Simulation summary

In experiments on CuGaO2 (Pna21), the band gap is 1.47 eV (powder, diffuse reflectance absorption edge).
Q: What does PBE give for 2H-CuGaO2 (P63/mmc)?
A: The theoretical minimum vertical band gap is 1.517 eV.

Task: estimate the revTPSS result for gamma-Ge3N4 (Fd-3m).
Answer: theoretical minimum vertical band gap 1.923 eV

Measurements on Ba2ScTaO6 (Fm-3m) find a band gap of 4.66 eV (powder, diffuse reflectance).
Task: estimate the LDA result for Ba2ScTaO6 (P4/mmm).
Answer: theoretical minimum vertical band gap 1.018 eV

Task: estimate the PBE result for monoclinic ZnMgSi2O6 (No. 8) (+1.5% biaxial strain in the (100) plane).
Answer: theoretical minimum vertical band gap 3.508 eV

Q: What does HSE06+D3(BJ)-ATM give for hexagonal ordered In0.25Sc0.75N (No. 187) (+0.75% shear strain between [11-20] and [0001])?
A: The theoretical minimum vertical band gap is 2.186 eV.

Experiment gives SiO2 (P42/mnm) an optical gap of 8.75 eV (single crystal, 290 K, optical absorption threshold).
Q: What does PBEsol give for α-quartz SiO2 (No. 154)?
A: The theoretical minimum vertical band gap is 5.991 eV.

In the lab, MgGeO3 (Pbca) shows an optical gap of 5.68 eV (polycrystal, 295 K, diffuse reflectance).
Task: estimate the HSE06@PBE result for tetragonal MgGeO3 (No. 140).
Answer: theoretical minimum vertical band gap 3.744 eV

Q: What does HSE06@PBE give for a sheet of WMoSe3Te?
A: The theoretical minimum vertical band gap is 1.730 eV.

Task: estimate the HSE06@PBE result for cotunnite-type CaH2 (Pnma) (-1.6% biaxial strain in the (010) plane).
Answer: theoretical minimum vertical band gap 5.002 eV

Task: estimate the PBE0@PBE result for AlB7N8 (Cm) (+3% biaxial strain in the (001) plane).
Answer: theoretical minimum vertical band gap 6.236 eV

Task: estimate the TPSS result for monoclinic HgCd2MgS4 (No. 8).
Answer: theoretical minimum vertical band gap 1.288 eV

Q: What does PBE0 give for a sheet of GaS (+1.2% biaxial strain in its plane)?
A: The theoretical minimum vertical band gap is 3.642 eV.